{"formula": "wolframite WNiO₄", "case": "under biaxial strain of -2% in the (001) plane", "measured": "unstrained WNiO4 (monoclinic wolframite, P2/c): band gap = 3.0 eV (powder, 300 K, optical absorption)", "xc": "PBEsol", "remark": "not the ground state; doubtful: the gap is so narrow that the bands may be crossed or inverted", "computed band gap [eV]": 0.14}
{"formula": "Hf₃Te", "sg": "No. 223", "xc": "HSE06", "computed band gap [eV]": 0.00}
{"formula": "GaNaAs", "sg": "No. 12", "case": "strained +3.38% in shear between [001] and [010]", "xc": "HSE06", "computed band gap [eV]": 0.63}
{"formula": "AlSr₂AsO₆", "sg": "No. 225", "case": "under uniaxial strain of -1% in the [111] direction", "xc": "HSE03", "computed band gap [eV]": 3.05}
{"formula": "geikielite (TiMgO₃)", "measured": "band gap = 3.7 eV (geikielite)", "xc": "mBJ", "computed band gap [eV]": 4.67}
{"formula": "AlBN2", "sg": "Pc", "case": "+1.5% uniaxial strain along [001], other dimensions held", "xc": "HSE06", "computed band gap [eV]": 3.85}
{"formula": "PtLu₂O₂", "sg": "No. 139", "xc": "WC", "computed band gap [eV]": 0.00}
{"formula": "TlRb₂CsCl₆", "sg": "No. 146", "xc": "HSE06", "computed band gap [eV]": 3.91}
{"formula": "Ga₂Na₂O₂SSe", "sg": "No. 6", "xc": "GW (G₀W₀@PBE)", "computed band gap [eV]": 4.01}
{"formula": "InB4P3As2", "sg": "I-4m2", "xc": "HSE06", "computed band gap [eV]": 0.00}
{"formula": "chalcopyrite AlAgS₂", "case": "external pressure of 1 GPa", "measured": "AlAgS2 (chalcopyrite, I-42d) at ambient pressure: band gap = 3.13 eV", "xc": "r2SCAN+D3(BJ)", "computed band gap [eV]": 2.62}
{"formula": "Al₂ScN₃", "sg": "No. 119", "case": "external pressure of 2.5 GPa", "xc": "DD-r2SCANH", "computed band gap [eV]": 4.15}
{"formula": "TiCdCu₂S₂Te₂", "sg": "No. 42", "case": "external pressure of 2 GPa", "xc": "HSE12s", "computed band gap [eV]": 1.03}
{"formula": "Ni₃ZrB", "sg": "No. 221", "xc": "PBEsol+DMFT", "computed band gap [eV]": 0.00}
{"formula": "AlGa₆P₃As₄", "sg": "No. 160", "xc": "mTASK", "computed band gap [eV]": 1.98}
{"formula": "Rb₃SeO₄H", "sg": "No. 215", "xc": "revM06", "computed band gap [eV]": 4.91}
{"formula": "B₃P₂Sb", "sg": "No. 44", "xc": "r2SCAN", "computed band gap [eV]": 0.72}
{"formula": "SnCuPTe", "sg": "No. 160", "case": "using the CuSnAsTe cell parameters", "xc": "r2SCAN", "computed band gap [eV]": 0.00}
{"formula": "Cs₂GeCl₆", "sg": "No. 225", "xc": "PBEsol", "computed band gap [eV]": 2.15}
{"formula": "cinnabar (HgS)", "case": "under uniaxial strain of +1.5% in the [0001] direction", "measured": "unstrained HgS (red HgS, P3121): band gap = 2.1 eV", "xc": "evGW0@r2SCAN", "computed band gap [eV]": 2.51}
{"formula": "AuAgS", "sg": "No. 11", "xc": "HLE16", "computed band gap [eV]": 2.54}
{"formula": "Ti₂N", "sg": "No. 63", "xc": "HSE06", "computed band gap [eV]": 0.00}
{"formula": "SbF3", "sg": "Ama2", "case": "at 2 GPa", "measured": "SbF3 (Ama2) at ambient pressure: optical gap = 4.3 eV (UV-vis-NIR absorption edge)", "xc": "GW (G₀W₀@PBEsol)", "remark": "doubtful: the step to a band edge, which was taken from another method's bands, may not hold here", "computed band gap [eV]": 6.74}
{"formula": "Al₃In₂N₅", "sg": "No. 166", "case": "under uniaxial strain of -1% in the [112̄0] direction", "xc": "PBEsol", "computed band gap [eV]": 2.24}